How well do first-principles methods describe PuRh2 (Fd-3m)?

### Lattice constant a
| source | value | notes |
|---|---|---|
| DFT (PBEsol) | 7.41 Å | calculated |
| lab | 7.488 Å | diffraction |